1. cubic gallium antimonide, -2.4% [001] uniaxial strain, lateral dimensions fixed: HSE06@PBE (remark: doubtful: the step to a band edge, which was taken from another method's bands, may not hold here) calculated band-gap energy 1.00 eV [expt.: unstrained GaSb (ZnS type, F-43m): band gap = 0.7 eV (298 K)]
2. Li<sub>3</sub>InO<sub>2</sub> in R-3m, no. 166, under 7.5 GPa: PBEsol calculated band-gap energy 0.49 eV
3. Pt<sub>2</sub>ThSi<sub>2</sub> in P4/nmm, no. 129: SCAN calculated band-gap energy 0.00 eV
4. cubic Li3Bi in Fm-3m, -1.2% biaxial strain in the (001) plane: PBEsol calculated band-gap energy 0.36 eV [expt.: unstrained Li3Bi (Fm-3m): band gap = 0.7 eV (thermal gap)]
5. CdZn3S2Te2 in Cmm2, +2% biaxial strain in the (010) plane: LDA calculated band-gap energy 0.53 eV
6. Zn<sub>2</sub>Cd<sub>2</sub>MgO<sub>5</sub> in R3m, no. 160: PBE+D3(BJ) (remark: doubtful: the gap is so narrow that the bands may be crossed or inverted) calculated band-gap energy 0.03 eV
7. ZnSn<sub>2</sub>CaO<sub>4</sub> in P4mm, no. 99, under 2 GPa: optB88-vdW calculated band-gap energy 1.58 eV
8. InAgAsCl in P3m1, no. 156, +2% equibiaxial strain in (0001): GW (G0W0@PBE) calculated band-gap energy 0.79 eV
9. BiSb<sub>3</sub>Se<sub>3</sub>Te<sub>3</sub>, 2D sheet: HSE06@PBE calculated band-gap energy 1.27 eV
10. Sr3ReH7 in P63/mmc, +1.5% uniaxial strain along [0001]: HSE06@PBE calculated band-gap energy 1.69 eV
11. AlGa<sub>2</sub>NSb<sub>2</sub> in I-4m2, no. 119, constrained to the Ga<sub>2</sub>AlNAs<sub>2</sub> lattice: r2SCAN calculated band-gap energy 0.00 eV
12. CuPt-type In<sub>0.5</sub>Ga<sub>0.5</sub>P: HSE06@PBE calculated band-gap energy 1.45 eV [expt.: band gap = 1.85 eV (CuPt-ordered, 298 K, ordered alloy, smallest gap observed)]
13. ordered Ga<sub>0.5</sub>Sc<sub>0.5</sub>N in P-4m2, no. 115: GW (G0W0@PBEsol) calculated band-gap energy 2.97 eV
14. AuK<sub>5</sub>O<sub>2</sub>I<sub>2</sub> in Pbam, no. 55: WC calculated band-gap energy 2.09 eV
15. Pd<sub>2</sub>Ru<sub>3</sub>Ge<sub>2</sub>Si<sub>3</sub> in Cmmm, no. 65, under 3 GPa: PBEsol calculated band-gap energy 0.00 eV
16. cubic BaCaHf₂O₆ in Fm3̄m, with the lattice vectors of BaCaTi₂O₆: vdW-DF-cx calculated band-gap energy 3.78 eV
17. periclase (magnesia): AM05 calculated band-gap energy 4.56 eV [expt.: band gap = 7.83 eV (rock salt)]
18. delta′-dititanium nitride, +0.75% equibiaxial strain in (001): PBE calculated band-gap energy 0.00 eV
19. WZ indium(III) phosphide: r2SCAN calculated band-gap energy 1.11 eV [expt.: InP (P63mc): band gap = 1.42 eV (nanostructure, 300 K, photoluminescence)]
20. ordered Al<sub>0.5</sub>Ga<sub>1.5</sub>O<sub>3</sub> in Cm, no. 8, +0.75% equibiaxial strain in (001): optB88-vdW calculated band-gap energy 2.63 eV [expt.: Al0.5Ga1.5O3 (alloy, monoclinic beta, C2/m): band gap = 5.15 eV (film, XPS energy loss onset)]
21. MgZnO2 in P3m1: PBE0 calculated band-gap energy 4.11 eV [expt.: Mg0.5Zn0.5O (alloy): band gap = 4.5 eV (film)]
22. Ge2Y2Te5 in P-3m1: PBE calculated band-gap energy 0.90 eV
23. CdLa<sub>2</sub>S<sub>4</sub> in Fd-3m, no. 227, constrained to the Lu<sub>2</sub>CdS<sub>4</sub> lattice: HSE06 calculated band-gap energy 1.83 eV [expt.: unstrained CdLa2S4 (Th3P4 type, I-43d): band gap = 2.6 eV]
24. CdMgSn2O6 in R3, +2.4% biaxial strain in the (11-20) plane, other dimensions held: PBE calculated band-gap energy 1.41 eV
25. ZnTeO4, sheet: HSE06@PBE calculated band-gap energy 3.79 eV
26. rock salt barium telluride: GW (G0W0@PBE) calculated band-gap energy 2.52 eV
27. CdI2-type hafnium disulphide, -2% equibiaxial strain in (0001): r2SCAN calculated band-gap energy 0.81 eV [expt.: unstrained HfS2 (P-3m1): band gap = 1.96 eV]
28. zinc metasilicate in Ibam, no. 72, +1.5% equibiaxial strain in (001): HSE06@PBE calculated band-gap energy 5.37 eV
29. wurtzite mercuric selenide, constrained to the CdSe lattice: HSEsol calculated band-gap energy 0.00 eV [expt.: unstrained HgSe (F-43m): band gap = 0.0 eV (zero-gap material)]
30. MgGePb<sub>2</sub>N<sub>4</sub> in C2, no. 5: PBEsol calculated band-gap energy 0.00 eV
31. NiPdBaAs<sub>2</sub> in I-4m2, no. 119, +0.5% equibiaxial strain in (110): PBEsol calculated band-gap energy 0.00 eV
32. HfSnO<sub>4</sub> in Cmmm, no. 65, constrained to the SnGeO<sub>4</sub> lattice: PBE0 calculated band-gap energy 5.82 eV